With HSE, we obtain for S substituting for Br (site 1 of 2) in CsYIn2Br6 [R3] (1 in 18) a theoretical width of the largest electronic gap close to E_F of 1.878 eV, a theoretical gap between the highest occupied and lowest unoccupied levels of 0.794 eV, a total spin moment m_s of the cell of 1 Bohr magnetons and a max. atomic spin moment m_s of 0.251 Bohr magnetons.
Calculations on MgGeO₃ ilmenite with r²SCAN yield a theoretical width of the largest electronic gap close to E_F of 4.794 eV and a theoretical gap between the highest occupied and lowest unoccupied levels of 4.794 eV. In experiments on MgGeO3 (Pbca), the optical gap is 5.68 eV (polycrystal, 295 K, diffuse reflectance).
With r²SCAN, we obtain for the neutral indium vacancy (next to 4 P) in In₂Ga₄P₅Sb [Cm] (cell size N_atoms = 36) (remark: doubtful: the moment doesn't fit the electron count, so bands are partly filled on this k-mesh) a theoretical width of the largest electronic gap close to E_F of 0.761 eV and a theoretical gap between the highest occupied and lowest unoccupied levels of 0.000 eV.
With r2SCAN+D3(BJ), we obtain for BrCl [Cmcm] a theoretical width of the largest electronic gap close to E_F of 1.990 eV and a theoretical gap between the highest occupied and lowest unoccupied levels of 1.990 eV.
With r²SCAN, we obtain for Cu substituting for Ge in ZrGeO4 [I41/a] (1 in 4) a theoretical width of the largest electronic gap close to E_F of 3.529 eV and a theoretical gap between the highest occupied and lowest unoccupied levels of 0.292 eV.
Calculations on a substitutional silver impurity in gray Se (3.7% Ag-doped) with HSE06+D3(BJ) yield a theoretical width of the largest electronic gap close to E_F of 0.659 eV. Experiment gives undoped Se (hexagonal, P3121) a band gap of 1.75 eV (approximate value, optical).
Calculations on As substituting for S (site 5 of 8) in Mg3Zn5S8 [P3m1] (1 in 24) with mBEEF yield a theoretical width of the largest electronic gap close to E_F of 2.252 eV and a theoretical gap between the highest occupied and lowest unoccupied levels of 0.000 eV.
With DD-RSH-CAM, we obtain for substitutional gold on the magnesium site in ordered MgSn₀.₅Ge₀.₅N₂ [Pmn2₁] (sublattice concentration 1/8) (remark: doubtful) a theoretical width of the largest electronic gap close to E_F of 1.887 eV.
With GGA-PBEsol, we obtain for a neutral selenium antisite on the sulfur site (site 2 of 4) in ordered Cd₀.₅Zn₀.₅S₀.₅Se₀.₅ [Pm] (cell size N_atoms = 32) a theoretical width of the largest electronic gap close to E_F of 0.779 eV and a theoretical gap between the highest occupied and lowest unoccupied levels of 0.779 eV. Experimentally, Cd0.5Zn0.5S0.5Se0.5 (wurtzite, P63mc) has a band gap of 2.43 eV (film, 300 K, optical transmission).
With DFT-LDA, we obtain for substitutional lead on the lanthanum site in rhombohedral perovskite LaAlO₃ (sublattice concentration 1/8) a theoretical width of the largest electronic gap close to E_F of 3.889 eV and a theoretical gap between the highest occupied and lowest unoccupied levels of 0.000 eV. As measured, undoped LaAlO3 (perovskite, R-3c) has a band gap of 5.6 eV.
With r2SCAN+D3(BJ)+SOC, we obtain for Te substituting for Se in Bi2O2Se [I4/mmm] (20% Te) a theoretical width of the largest electronic gap close to E_F of 0.475 eV and a theoretical gap between the highest occupied and lowest unoccupied levels of 0.475 eV.
Calculations on substitutional phosphorus on the nitrogen site (site 1 of 4) in Hf₃N₂O₃ [Cm] (sublattice concentration 1/8) with r²SCAN yield a theoretical width of the largest electronic gap close to E_F of 2.788 eV and a theoretical gap between the highest occupied and lowest unoccupied levels of 2.788 eV.
Calculations on neutral interstitial arsenic in BeAs₂ [P2₁/c] (cell size N_atoms = 48) with SCAN+rVV10 yield a theoretical width of the largest electronic gap close to E_F of 0.557 eV and a theoretical gap between the highest occupied and lowest unoccupied levels of 0.557 eV.
Calculations on TiO₂-II with B1WC yield a theoretical width of the largest electronic gap close to E_F of 4.113 eV and a theoretical gap between the highest occupied and lowest unoccupied levels of 4.113 eV. Experiment gives TiO2 (Pbcn) a band gap of 3.18 eV (powder, nanostructure, valence-loss EELS and UV-VIS diffuse reflectance).
With PBEsol+D3(BJ), we obtain for substitutional phosphorus on the oxygen site in LiH₂OCl [Pmma] (sublattice concentration 1/8) a theoretical width of the largest electronic gap close to E_F of 2.362 eV and a theoretical gap between the highest occupied and lowest unoccupied levels of 1.137 eV.
With MS1, we obtain for substitutional magnesium on the gallium site (site 1 of 2) in ε-GaSe (sublattice concentration 1/16) a theoretical width of the largest electronic gap close to E_F of 0.938 eV and a theoretical gap between the highest occupied and lowest unoccupied levels of 0.000 eV. Experimentally, undoped GaSe (P-6m2) has a band gap of 2.03 eV (300 K, quoted from Bube 1960).
With PBEsol0, we obtain for the neutral selenium vacancy (next to 1 Cd and 3 Zn) in ordered Cd₀.₁₂₅Hg₀.₁₂₅Zn₀.₇₅Se [P4̄2m] (cell size N_atoms = 32) a theoretical width of the largest electronic gap close to E_F of 2.381 eV and a theoretical gap between the highest occupied and lowest unoccupied levels of 2.381 eV.
With r2SCAN+D3(BJ), we obtain for the neutral carbon vacancy (site 2 of 2) in Si₅C₃ [I4̄2m] (cell size N_atoms = 40) a theoretical width of the largest electronic gap close to E_F of 0.298 eV and a theoretical gap between the highest occupied and lowest unoccupied levels of 0.298 eV.
With HSE, we obtain for substitutional bismuth on the tin site in SnSi₂Ge₃ [P2₁] (sublattice concentration 1/4) a theoretical width of the largest electronic gap close to E_F of 0.360 eV and a theoretical gap between the highest occupied and lowest unoccupied levels of 0.000 eV.
Calculations on CsNa₂H₂F [Immm] with r2SCANh yield a theoretical width of the largest electronic gap close to E_F of 3.830 eV and a theoretical gap between the highest occupied and lowest unoccupied levels of 3.830 eV.
With DD-r2SCANH, we obtain for the neutral cadmium vacancy (site 4 of 4) in ordered Cd₀.₅Zn₀.₅S₀.₈₇₅Te₀.₁₂₅ [Pm] (cell size N_atoms = 32) (remark: doubtful: the moment doesn't fit the electron count, so bands are partly filled on this k-mesh) a theoretical width of the largest electronic gap close to E_F of 1.912 eV, a theoretical gap between the highest occupied and lowest unoccupied levels of 0.000 eV, a total spin moment m_s of the cell of 1 Bohr magnetons and a max. atomic spin moment m_s of 0.270 Bohr magnetons.
Calculations on substitutional hydrogen on the oxygen site in ZnO [F4̄3m] (25% H-doped) with WC yield a theoretical width of the largest electronic gap close to E_F of 2.128 eV and a theoretical gap between the highest occupied and lowest unoccupied levels of 0.000 eV. Experimentally, undoped ZnO (zinc blende, F-43m) has a band gap of 3.27 eV.
With r2SCAN0, we obtain for P substituting for O in wurtzite BeO [P63mc] (2.78% P) a theoretical width of the largest electronic gap close to E_F of 5.867 eV, a theoretical gap between the highest occupied and lowest unoccupied levels of 0.000 eV, a total spin moment m_s of the cell of 1 Bohr magnetons and a max. atomic spin moment m_s of 0.358 Bohr magnetons. As measured, undoped BeO (P63mc) has a band gap of 10.6 eV.
With GW (G0W0@r2SCAN), we obtain for substitutional nitrogen on the oxygen site in Na₂H₄AlO₄Cl [P4/nmm] (sublattice concentration 1/16) (remark: doubtful) a theoretical width of the largest electronic gap close to E_F of 5.242 eV.